With DFT (PBE), we obtain for SnSiO4 (space group P21) a mean atomic volume of 15.0 A^3/atom.
With SevenNet-0 (machine-learned potential), we obtain for ordered CuIn$_{0.5}$Al$_{0.5}$O$_2$ (space group C2/m) a mean atomic volume of 12.3 A^3/atom.
Calculations on SnPbSi$_2$Ge$_4$ (space group Cm) with GFN1-xTB (tight binding) yield a mean atomic volume of 26.2 A^3/atom.
With r2SCAN meta-GGA, we obtain for ordered Ba$_{0.5}$Sr$_{0.5}$HfO$_3$ (space group Cmmm) a mean atomic volume of 14.1 A^3/atom.
Calculations on zinc-blende AlN with SevenNet-0 (machine-learned potential) yield a mean atomic volume of 10.6 A^3/atom. As measured, AlN (P63mc) has a volume of 10.43 Å³/atom (diffraction).
Calculations on Cu$_2$SO$_4$ (space group Fddd) with rVV10 yield a mean atomic volume of 12.9 A^3/atom.
With DFT (PBE), we obtain for Ni2Cu3 (space group R-3m) a mean atomic volume of 11.4 A^3/atom.
With Stillinger-Weber (force field), we obtain for ordered Cd$_{0.75}$Zn$_{0.25}$S (space group Pmm2) a mean atomic volume of 23.5 A^3/atom.
With PET-OMat-S (machine-learned potential), we obtain for BeGeP$_2$ (space group Cm) a mean atomic volume of 17.8 A^3/atom.
Calculations on ordered Hf$_{0.5}$Ti$_{0.5}$MoO$_4$ (space group P2) with MACE-MPA-0 (machine-learned potential) yield a mean atomic volume of 13.4 A^3/atom.
Calculations on Ga2AlN3 (space group P3m1) with SevenNet-l3i5+D3(BJ) (machine-learned potential) yield a mean atomic volume of 11.1 A^3/atom.
With revPBE, we obtain for La2TaAsO8 (space group Cm) a mean atomic volume of 13.5 A^3/atom.
Calculations on ordered In$_{0.5}$Al$_{0.5}$As (space group Cm) with PET-OMAD-S (machine-learned potential) yield a mean atomic volume of 25.4 A^3/atom.
Calculations on scotlandite (PbSO$_3$) with DFT (PBEsol) yield a mean atomic volume of 14.5 A^3/atom. As measured, it has a volume of 14.77 Å³/atom (diffraction).
Calculations on YbMg2Sb2 (space group P-3m1) with MACE-MPA-0+D3(BJ) (machine-learned potential) yield a mean atomic volume of 27.5 A^3/atom. When it is measured, the volume is 28.24 Å³/atom (diffraction).
With PET-MAD-S 1.6+D3(BJ) (machine-learned potential), we obtain for sphalerite-type CdSe a mean atomic volume of 28.4 A^3/atom. As measured, CdSe (P63mc) has a volume of 28.05 Å³/atom (diffraction).
With DFT (PBE), we obtain for ordered Si$_{0.5}$Ge$_{0.5}$ (space group Pmna) a mean atomic volume of 22.1 A^3/atom.
With DFT (PBEsol), we obtain for ordered Zn$_{0.125}$Hg$_{0.375}$Cd$_{0.5}$Te (space group C2) a mean atomic volume of 33.5 A^3/atom.
Calculations on LaLu$_5$ScAlO$_{12}$ (space group Cm) with DFT (PBE) yield a mean atomic volume of 13.6 A^3/atom.
Calculations on hexagonal-diamond Ge (space group P6$_3$/mmc) with r2SCAN meta-GGA yield a mean atomic volume of 22.9 A^3/atom. In experiments on Ge (Fd-3m), the volume is 22.64 Å³/atom (298 K, diffraction).
Calculations on Sc3AlN4 (space group C2/m) with DFT (PBEsol) yield a mean atomic volume of 10.5 A^3/atom.
With PET-OMat-S (machine-learned potential), we obtain for Cr2VO4 (space group Fd-3m) a mean atomic volume of 11.4 A^3/atom.
With DFT (PBEsol), we obtain for SrAlGeH (space group P3m1) a mean atomic volume of 18.8 A^3/atom.
With DFT (PBEsol), we obtain for K$_4$PtNi (space group R$\bar{3}$m) a mean atomic volume of 35.1 A^3/atom.